crystal  symmetry  system  functional  remark  result  lab value
InGa2N2Sb  P3m1  -  PBE+D3  -  electronic DOS in a window of about ±0.2 eV centered on the Fermi energy 0.232 states/eV per atom  -
In2Sb2SeS2Te3  -  two-dimensional crystal  DFT-PBEsol  -  vacuum work function 5.09 eV  -
FeSi-type RuSi  P213  -  WC  -  formation energy per atom -0.68 eV atom⁻¹  RuSi (phase not stated): formation enthalpy = -15.9 kcal/mol (298 K)
Sn2CGe  P3m1, no. 156  at 8 GPa  DFT-r2SCAN  -  electronic DOS in a window of about ±0.2 eV centered on the Fermi energy 0.211 states/eV per atom  -
LiCuVO4  Imma  -  DFT (LDA)  doubtful: the cell isn't fully relaxed  total magnetic moment per atom 0.00 μB per atom  saturation moment per atom = 0.1643 μB (single crystal, in a saturating field, along c, 1.3 K, pulsed-field magnetisation)
In2Ga2SiO8  C2/m, no. 12  -  DFT-PBEsol  -  lattice parameter a 12.98 Å; length of lattice vector b 3.093 Å; c 9.657 Å; density ρ 5.553 g/cm^3; average distance from each atom to its closest neighbor 1.850 Å; lattice angle β of the conventional cell 125.9 degrees  -
CdF2  P42/mnm  -2.4% biaxial strain in the (001) plane  DFT-PBEsol  -  computed E_gap 2.72 eV  unstrained CdF2 (Fm-3m): band gap = 8.0 eV (approximate value)
IrCo5  C2/m, no. 12  +0.5% uniaxial strain along [100]  DFT-PBEsol  -  longest Ir bond length in the first coordination shell 2.541 Å; mean ε_trans -0.104 %  -
RuRhAl2  Fm-3m, no. 225  -  DFT-PBEsol  -  single-crystal elastic constant C44 126.5 GPa; orientationally averaged unscreened plasma frequency 6.318 eV; ⟨ρλ⟩ (orientational average) 10.78 10⁻¹⁶ Ω m²; Poisson's ratio from the Hill-averaged bulk and shear moduli 0.256; polycrystalline P-wave velocity 6.894 km/s; transverse sound velocity v_t of the polycrystalline aggregate 3.947 km/s  -
SnGe2SiO8  Imm2, no. 44  -  vdW-DF-C09  doubtful: it includes the strain energy of another functional's geometry  formation energy per atom -2.08 eV atom⁻¹  -
GaScN2  P3m1, no. 156  -  DFT-r2SCAN  -  density ρ 4.567 g/cm^3; average distance from each atom to its closest neighbor 1.990 Å; lattice parameter a 3.373 Å; c 5.266 Å; average distance from the Sc site to its 4 nearest neighbors 2.071 Å  -
SrSn2Si2  P-3m1, no. 164  +0.75% uniaxial strain along [0001]  DFT-PBE  -  computed E_gap 0.00 eV  -
germanium(II) oxide  -  two-dimensional crystal  DFT-PBEsol  -  conduction band minimum below the vacuum level 3.05 eV  -
Mn3RhN  Pm-3m, no. 221  -  DFT-PBE  doubtful: a missing or small moment may come from starting with too little spin, or none  electronic DOS in a window of about ±0.2 eV centered on the Fermi energy 1.244 states/eV per atom; isotropic shear modulus μ (Hill approximation) 166.0 GPa; Hill-averaged Young's modulus 418.9 GPa; single-crystal elastic constant C11 566.8 GPa; single-crystal elastic constant C12 155.4 GPa; single-crystal elastic constant C44 143.8 GPa  -
Zn8S7Se  P3m1, no. 156  -  DFT-PBEsol  -  effective mass of electrons 0.16 m₀  -
HfPtSi2  Pmn2_1, no. 31  -1.2% biaxial strain in the (001) plane  rev-vdW-DF2  -  electronic DOS in a window of about ±0.2 eV centered on the Fermi energy 0.296 states/eV per atom  -
CuCrHfSe4  P2/m  -1% uniaxial strain along [001]  DFT-HSE06  -  largest on-site spin moment 3.113 μ_B  -
HfSn3S8  Cmmm  at 1.5 GPa  DFT-PBEsol  -  electronic DOS in a window of about ±0.4 eV centered on the Fermi energy 0.418 states/eV per atom  -
ZrTe2  Pa-3  -  LDA (VWN)  -  computed E_gap 0.00 eV  -
Y2CoZn4Pb4  Pmm2, no. 25  +1% biaxial strain in the (010) plane  DFT-PBE  -  longest Pb bond length in the first coordination shell 3.547 Å; (010) out-of-plane strain -0.867 %  -
MgHgV3O8  P6_3mc, no. 186  -  PBE+U  -  largest on-site spin moment 1.040 μ_B  -
HgCdSe2  P6_3mc, no. 186  -  DFT-PBEsol  -  single-crystal elastic constant C44 12.08 GPa; Poisson's ratio from the Hill-averaged bulk and shear moduli 0.373; polycrystalline P-wave velocity 3.219 km/s; transverse sound velocity v_t of the polycrystalline aggregate 1.448 km/s; elastic Debye temperature θ_D 158.9 K  -
La3Pd3As4  I-43d, no. 220  -  MACE-MPA-0 (machine-learned potential)  without LO-TO splitting  highest Γ-point phonon frequency 160 cm⁻¹  -
rutile germania  P4_2/mnm, no. 136  +2.25% shear strain between [100] and [001]  PW91  -  computed E_gap 1.22 eV  unstrained GeO2 (rutile, P42/mnm): band gap = 4.68 eV